With revPBE, we obtain for thallium bismuth ditelluride in R-3m (remark: doubtful: it includes the strain energy of another functional's geometry) an E_f of -0.3 eV atom⁻¹.
Calculations on NaLaNi2O4 in Amm2 with PBE yield an E_f of -1.7 eV atom⁻¹.
With MACE-MPA-0 (machine-learned potential), we obtain for Sc4InGa in P-6m2 an E_f of -0.4 eV atom⁻¹.
With PBE, we obtain for CsRbSnCl6 in F-43m an E_f of -1.5 eV atom⁻¹.
Calculations on Ga2AlAs3 in Pm with PBEsol yield an E_f of -0.3 eV atom⁻¹.
Calculations on MoSeTe in Pmn21 with r2SCAN+D3(BJ) yield an E_f of -0.5 eV atom⁻¹.
With MACE-MPA-0 (machine-learned potential), we obtain for Cd2SSe in R3m an E_f of -0.6 eV atom⁻¹.
With AM05, we obtain for Fe5Co4Pd in P4/mmm (remark: doubtful: it includes the strain energy of another functional's geometry) an E_f of 0.0 eV atom⁻¹.
Calculations on GaBP2 in P3m1 with SCAN (remark: doubtful: it includes the strain energy of another functional's geometry) yield an E_f of -0.2 eV atom⁻¹.
With SevenNet-l3i5 (machine-learned potential), we obtain for Ge2N2O in Cmc21 an E_f of -0.6 eV atom⁻¹.
Calculations on PdNiInSb in Pmn21 with optB88-vdW (remark: doubtful: it includes the strain energy of another functional's geometry) yield an E_f of -0.2 eV atom⁻¹.
Calculations on YTaO4 in I-4m2 with SCAN (remark: doubtful: it includes the strain energy of another functional's geometry) yield an E_f of -3.5 eV atom⁻¹. Experimentally, YTaO4 (M' monoclinic, P2/c) has a formation enthalpy of -2067 kJ/mol (powder, 298 K, oxide melt solution calorimetry with literature oxide enthalpies).
Calculations on SnPbGeSiO8 in P2 with SevenNet-l3i5 (machine-learned potential) yield an E_f of -1.5 eV atom⁻¹.
With PBEsol, we obtain for Ga2Al2AsP3 in Pm an E_f of -0.5 eV atom⁻¹.
With PBE, we obtain for Be2LaYO5 in Cc (remark: doubtful: it includes the strain energy of another functional's geometry) an E_f of -3.2 eV atom⁻¹.
Calculations on ScTaPbGe3 in C2 with r2SCAN (remark: doubtful: it includes the strain energy of another functional's geometry) yield an E_f of -0.1 eV atom⁻¹.
Calculations on Ti4NbN5 in R-3m with revPBE (remark: doubtful: it includes the strain energy of another functional's geometry) yield an E_f of -1.4 eV atom⁻¹.
Calculations on Fe2CoRh in Fm-3m with PBEsol yield an E_f of 0.0 eV atom⁻¹.
Calculations on 2H-zinc monoselenide with PBE+D3(BJ) yield an E_f of -0.6 eV atom⁻¹. Experimentally, ZnSe (F-43m) has a formation enthalpy of -163 kJ/mol (298 K).
With vdW-DF-cx, we obtain for SnGeO4 in I41md (remark: doubtful: it includes the strain energy of another functional's geometry) an E_f of -1.8 eV atom⁻¹.
With PBE+D3(BJ), we obtain for alpha-quartz GeO2 in P3221 an E_f of -1.5 eV atom⁻¹. Measurements on it find a formation enthalpy of -131.7 kcal/mol (quartz type).
Calculations on La4Sn2Pb in I-42d with MACE-MPA-0 (machine-learned potential) yield an E_f of -0.7 eV atom⁻¹.
Calculations on Co5Cu in Cm with PBEsol (remark: doubtful: it includes the strain energy of another functional's geometry) yield an E_f of 0.1 eV atom⁻¹.
With PBEsol, we obtain for Mg3H2Cl4 in I4/mmm an E_f of -1.2 eV atom⁻¹.